Compound & Symmetry & Case & Functional & V/N [A^3/atom] & experimental value \\
\hline
hexagonal diamond Sn & P63/mmc & started as P63/mmc & MACE-MPA-0 (machine-learned potential) & 35.6 & Sn (I41/amd): volume 27.06 Å³/atom (298 K, diffraction) \\